Calculated properties

HSE06@PBE predicts that a N dopant on an O site (NO) (6-fold site) in hexagonal La₂O₃ in P3̄m1 (doped at 1 in 18, biaxially strained by +1% in the (0001) plane) has a calculated widest gap in the density of states around EF of 2.191 eV, a calculated energy separation between the highest filled and lowest empty states of 1.922 eV and a largest atomic spin magnetic moment of 0.276 Bohr magnetons. Experimentally, undoped La2O3 (hexagonal, P-3m1) has a band gap of 5.8 eV.
PBE0@PBE gives HfSnS₃Se in P3m1 a calculated widest gap in the density of states around EF of 1.980 eV and a calculated energy separation between the highest filled and lowest empty states of 1.980 eV.
HSE06 hybrid DFT gives GaAl₅P₆ in Cm a calculated widest gap in the density of states around EF of 2.762 eV and a calculated energy separation between the highest filled and lowest empty states of 2.762 eV.
revTPSS predicts that ordered Cd₀.₅Zn₀.₅S in P4̄m2 has a calculated widest gap in the density of states around EF of 1.565 eV and a calculated energy separation between the highest filled and lowest empty states of 1.565 eV.
B3LYP predicts that a neutral missing Ge atom (VGe) (site 4 of 5) in GeC in R3m (periodic cell with 30 atoms) (remark: doubtful) has a calculated widest gap in the density of states around EF of 1.106 eV and a net magnetic moment of the simulation cell (spin only) of 2 Bohr magnetons.
r2SCAN meta-GGA gives Sn3GeO8 in Immm a calculated widest gap in the density of states around EF of 1.987 eV and a calculated energy separation between the highest filled and lowest empty states of 1.987 eV.
PBEsol+D3(BJ) predicts that a neutral missing O atom (VO) (next to 4 Mg and 2 Zn) in Mg₂ZnO₃ in P2₁/m (periodic cell with 24 atoms) has a calculated widest gap in the density of states around EF of 1.974 eV and a calculated energy separation between the highest filled and lowest empty states of 1.974 eV.
HSE06 hybrid DFT predicts that a neutral missing S atom (VS) (site 3 of 7) in ordered SnS₁.₇₅Se₀.₂₅ in P3m1 (periodic cell with 36 atoms) has a calculated widest gap in the density of states around EF of 1.266 eV and a calculated energy separation between the highest filled and lowest empty states of 1.266 eV.
PBE+D3(BJ) gives zinc-blende GaN in F4̄3m a calculated widest gap in the density of states around EF of 1.871 eV and a calculated energy separation between the highest filled and lowest empty states of 1.871 eV. Experiment gives it a band gap of 3.3 eV (zincblende, 0 K).
DFT (PBE) gives a Ga dopant on a Zn site (GaZn) (next to 2 S and 2 Se) in Zn₃S₂Se in Imm2 (site fraction 1/15) a calculated widest gap in the density of states around EF of 1.516 eV and a calculated energy separation between the highest filled and lowest empty states of 0.000 eV.
DFT (PBEsol) predicts that Zr₂GeSiO₈ in P4̄m2 has a calculated widest gap in the density of states around EF of 4.793 eV and a calculated energy separation between the highest filled and lowest empty states of 4.793 eV.
DFT (PBE) predicts that neutral Li at an interstitial site (Liᵢ) in rutile TiO₂ (periodic cell with 24 atoms) has a calculated widest gap in the density of states around EF of 2.142 eV and a calculated energy separation between the highest filled and lowest empty states of 0.000 eV. When undoped TiO2 (rutile, P42/mnm) is measured, the band gap is 3.06 eV (298 K).
r2SCAN meta-GGA gives a Sb dopant on a Ge site (SbGe) (site 3 of 3) in ordered Ge₀.₁₈₇₅Si₀.₈₁₂₅ in R3m (site fraction 1/6) a calculated widest gap in the density of states around EF of 0.395 eV and a calculated energy separation between the highest filled and lowest empty states of 0.000 eV.
r2SCAN+D3(BJ) gives Ga2TeSe in P-6m2 a calculated widest gap in the density of states around EF of 0.624 eV and a calculated energy separation between the highest filled and lowest empty states of 0.624 eV. When GaTe0.5Se0.5 (alloy, monoclinic, C2/m) is measured, the band gap is 1.8 eV (nanostructure, photoluminescence).
DFT (PBE) predicts that a Ge dopant on a Sb site (GeSb) in B3 AlSb (site fraction 1/16) has a calculated widest gap in the density of states around EF of 1.182 eV and a calculated energy separation between the highest filled and lowest empty states of 0.000 eV. Experiment gives undoped AlSb (F-43m) a band gap of 1.6 eV.
DFT (PBE) gives a Te dopant on a Cl site (TeCl) in Mg₂PCl in R3m (site fraction 1/7) (remark: doubtful: the moment doesn't fit the electron count, so bands are partly filled on this k-mesh) a calculated widest gap in the density of states around EF of 0.632 eV and a calculated energy separation between the highest filled and lowest empty states of 0.000 eV.